With DFT-PBE, we obtain for Co4PdPt (space group R-3m) (remark: doubtful) a near-EF spin polarization of -69.03 %.
With DFT-PBEsol, we obtain for Pd3Co (space group P-6m2) (P = 2 GPa) a density of states at the Fermi energy of 1.299 states/eV per atom, a near-EF spin polarization of -32.58 % and a maximum site-projected spin moment of 1.994 μ_B. Experiment gives Pd3Co (phase not stated) at ambient pressure an ordered moment of 2 μB (for Co, neutron diffraction).
Calculations on Ni5NbTa2Ti2 (space group P4/mmm) with DFT-PBEsol yield a D_calc of 10.42 g/cc, a mean nearest-neighbor separation of 2.622 Å, a unit-cell parameter a of 2.735 Å, a lattice parameter c of 17.98 Å and an avg. 1NN shell distance (Ni site) of 2.759 Å.
Calculations on MgZn7O8 (space group Amm2) with DFT-PBEsol yield a unit-cell parameter a of 3.224 Å, a cell parameter along the b axis of 12.87 Å, a lattice parameter c of 9.081 Å, a D_calc of 5.375 g/cc and a mean nearest-neighbor separation of 1.967 Å.
With DFT-PBEsol, we obtain for Fe3Mn (space group P2/m) a minimum pair distance r_min around Fe sites of 2.393 Å.
With DFT-PBE, we obtain for TiHgK2Te4 (space group I-42m) (-4.5% biaxial strain in (001), no Poisson relaxation) a lowest Γ-point phonon frequency excluding acoustic modes (imaginary reported as negative) of 31.68 cm-1.
Calculations on Sr2H2ClBr (space group P4mm) with PET-OMAD-S (machine-learned potential) yield an isotropic shear modulus μ (Hill approximation) of 21.11 GPa, a Hill-averaged Young's modulus of 53.25 GPa, an elastic tensor component C11 of 72.92 GPa, an elastic tensor component C12 of 22.84 GPa, an elastic tensor component C13 of 28.44 GPa and an elastic tensor component C33 of 40.59 GPa.
Calculations on a 2D sheet of GeSe with DFT-r2SCAN yield an ionization energy of 4.19 eV.
Calculations on hexagonal LaBr3 (space group P63/m) with DFT-PBE yield a mean atomic volume of 32.3 Å^3/atom. In the lab, it shows a volume of 30.98 Å³/atom (diffraction).
Calculations on ilmenite-type MnSnO3 (space group R-3) (-1.5% biaxial strain in the (0001) plane) with DFT-HSE06 yield a magnetic moment of 0.00 μB per atom.
Calculations on Ru3LaSi2 (space group P6/mmm) (+1.5% equibiaxial strain in (0001)) with DFT-r2SCAN yield a computed band gap Eg of 0.00 eV. In experiments on unstrained Ru3LaSi2 (phase not stated), the band gap is 0 eV (a metal, no gap).
Calculations on NbInS4 (space group R-3m) with DFT-PBEsol yield a mean atomic volume of 19.8 Å^3/atom.